| Compound | Symmetry | System | Functional | Remark | Result | measured |
|---|---|---|---|---|---|---|
| RbBr | Pm-3m | +2% biaxial strain in the (001) plane, other dimensions held | DFT-LDA | without LO-TO splitting | highest zone-center phonon frequency 79 cm⁻¹ | RbBr (Fm-3m): highest zone-centre phonon 88 cm⁻¹ (film, far-infrared transmission) |
| CuGaI4 | I-4 | +0.75% biaxial strain in the (001) plane | DFT (PBE) | doubtful | mean electron effective mass 0.77 electron masses | - |
| L12 MnPt3 | No. 221 | - | DFT (PBE) | - | density 17.58 g/cm³; mean distance to the nearest neighbour 2.776 Å; lattice constant a 3.925 Å; mean distance from the Pt site to its 12 nearest neighbours 2.776 Å | a = 3.897 Å (diffraction) |
| O8SnZr3 | No. 12 | - | mBJ | - | calculated band gap 3.85 eV | - |
| AsMnPt | No. 216 | spins alternating (111) planes | DFT (PBEsol) | - | net magnetic moment 0.00 μB per atom | - |
| anatase TiO2 | I41/amd | +2% uniaxial strain along [001] | GFN1-xTB (tight binding) | without LO-TO splitting | highest zone-center phonon frequency 542 cm⁻¹ | unstrained TiO2 (anatase, I41/amd): highest zone-centre phonon 639 cm⁻¹ (powder, Raman) |
| TaTi | No. 65 | +2.4% uniaxial strain along [100], other dimensions held | DFT (PBE) | - | density of states within about 0.2 eV of the Fermi level 1.896 states/eV per atom; mean Fermi velocity 3.350 10⁵ m/s; energy relative to the unstrained cell 5.309 meV/atom; uniaxial stress, positive in tension 4.077 GPa | - |
| C3NbTaW | No. 156 | -1% biaxial strain in the (0001) plane | optB86b-vdW | - | density of states within about 0.2 eV of the Fermi level 0.409 states/eV per atom | - |
| S8TaTi2V | No. 35 | +1.5% biaxial strain in the (100) plane | HSE06 hybrid DFT | - | net magnetic moment 0.15 μB per atom | - |
| GeN8Si5 | No. 6 | +3% biaxial strain in the (001) plane, other dimensions held | PBE+D3(BJ) | - | hole mass (harmonic mean over directions) 1.041 m_e | - |
| CsAuSe | Cmcm | - | PBE0@PBE | - | calculated band gap 3.24 eV | - |
| NbSi4Ti2Zr | No. 25 | at 2.5 GPa | DFT (PBEsol) | - | volume 15.1 Å³ per atom | - |
| hexagonal Si2W | No. 180 | +1% biaxial strain in the (11-20) plane | r2SCAN meta-GGA | - | strain normal to the (11-20) plane -0.491 % | - |
| SSeSn | - | free-standing 2D crystal | DFT-LDA | - | calculated band gap 0.85 eV | - |
| AgOSbTe | No. 156 | on the lattice of AgSbOSe | DFT (PBEsol) | - | mean distance to the nearest neighbour 2.407 Å; mean distance from the Te site to its first shell of neighbours 2.692 Å | - |
| SiSn | Fmmm | -1.2% biaxial strain in the (010) plane | PET-OMat-S (machine-learned potential) | without LO-TO splitting | highest zone-center phonon frequency 418 cm⁻¹ | - |
| NiPd | No. 99 | - | DFT-LDA | - | net magnetic moment 0.47 μB per atom | - |
| CaHf2O6Sr | No. 121 | - | GLLB-SC | - | mean electron effective mass 0.87 electron masses | - |
| CoGe2Pd3Si2 | No. 99 | - | PET-OMat-S (machine-learned potential) | - | formation energy -0.35 eV per atom | - |
| AlB2-type CaSi2 | - | - | SevenNet-l3i5 (machine-learned potential) | - | energy relative to the R-3m structure 73.50 meV/atom | - |
| chalcopyrite MgSiP2 | I-42d | +1.6% uniaxial strain along [001], other dimensions held | DFT (PBEsol) | - | mean electron effective mass 0.35 electron masses | - |
| Ga2N3Sc | No. 44 | - | DFT (PBEsol) | - | shear modulus (Hill average) 62.82 GPa; Young's modulus (Hill average) 167.7 GPa; Poisson's ratio (Hill average) 0.335; longitudinal speed of sound in a polycrystal 7.049 km/s; transverse speed of sound in a polycrystal 3.510 km/s | - |
| Pb2SnSr | No. 123 | - | DFT (PBEsol) | - | volume 29.3 Å³ per atom | - |
| L12 YPd3 | Pm-3m | - | DFT (PBEsol) | - | formation energy -0.86 eV per atom | formation enthalpy -316 kJ/mol (give or take 0.067, by direct synthesis calorimetry) |
| Ti3Sb | Pm-3n | - | DFT (PBEsol) | - | calculated band gap 0.00 eV | band gap 0 eV (A15, a metal, no gap) |
| CGeSi | No. 74 | - | DFT (PBEsol) | - | volume 14.7 Å³ per atom | - |
| Sn | No. 221 | started as R-3m | PET-OMat-S (machine-learned potential) | - | volume 29.4 Å³ per atom | Sn (I41/amd): volume 27.05 Å³/atom (diffraction) |
| NbP2Ta | No. 44 | -3% biaxial strain in the (010) plane | DFT (PBE) | without LO-TO splitting | highest zone-center phonon frequency 410 cm⁻¹ | - |
| AsBiGeTe4 | No. 119 | - | revTPSS | doubtful | density of states within about 0.2 eV of the Fermi level 0.288 states/eV per atom | - |
| Cd3S3SeZn | No. 160 | - | DFT (PBEsol) | - | lowest optical phonon at the zone centre (negative if imaginary) 48.28 cm⁻¹ | - |
| O6Pb2TiZr | No. 99 | - | PBE0 | - | calculated smallest direct gap 4.873 eV | - |
| Bi3Y5 | No. 193 | on the lattice of Y5Sb3 | DFT (PBEsol) | - | mean distance to the nearest neighbour 3.050 Å; mean distance from the Bi site to its 11 nearest neighbours 3.270 Å | - |